Calculated properties

Compound; Space group; Functional; Mean atomic volume [Å^3/atom]; expt.
K₂SiS₄; #5; r²SCAN; 27.8; -
Bi₅Ir₂O₁₂; #12; r²SCAN; 14.5; -
CuAgP₄; #4; r²SCAN; 17.4; -
akimotoite (magnesium metasilicate); -; r²SCAN; 8.8; volume = 8.75 Å³/atom (diffraction)
Mg6SeS5; P-4m2; HSE; 28.6; -
ScInSb₂B₃N₃Te₆; #143; rev-vdW-DF2; 24.5; -
AlGeSe; #166; r2SCAN+D4; 24.3; -
W₃Al; #225; r²SCAN; 15.5; -
FeBe2Si; F-43m; r²SCAN; 9.6; -
LiTaOF4; P4/n; r2SCANh; 13.2; -
ThOs₂P₂; #154; r²SCAN; 18.0; -
Pb₄MgS₅; #12; r2SCAN+rVV10; 24.5; -
Tl4CdZn5Te8; C2; r²SCAN; 30.1; -
Cd₈SbAsP₂I₄; #81; r2SCAN+rVV10; 33.4; -
MgPt5Si; P4/mmm; r²SCAN; 15.4; -
Ba₃WO₆ (tribarium tungstate); #225; r²SCAN; 17.3; -
ScIn₆Sn; #123; r²SCAN; 24.8; -
Li₃Zn₅Al₃; #156; r²SCAN; 15.0; -
Sn₄GeSi₃; #215; r²SCAN; 27.6; -
W₆O₁₅N; #10; r²SCAN; 13.4; -
SrCdSn₂O₆; #2; HSE; 13.8; -
YReC₂; #194; r²SCAN; 12.1; -
GaAl₂C; #156; r²SCAN; 13.9; -
1T-Li₂NiO₂; -; r2SCAN+U; 8.3; Li2NiO2 (Immm): volume = 9.39 Å³/atom (diffraction)
Ag₂O₃ (silver sesquioxide); #43; r2SCAN+U; 12.5; volume = 12.36 Å³/atom (diffraction)
Cd₈Te₇Se; #216; r2SCAN+rVV10; 33.8; -
Ga3PTe3; Pc; r²SCAN; 27.7; -
LiPdBi; #194; r²SCAN; 19.4; -
BiSc₆Se₅; #12; r²SCAN; 21.4; -
monoclinic bismuth chromite; -; r2SCAN+U; 11.9; volume = 11.78 Å³/atom (7 K, diffraction)
Si₄As₂O₁₁; #1; r²SCAN; 15.8; -
OF (oxygen monofluoride); #5; rev-vdW-DF2; 15.6; -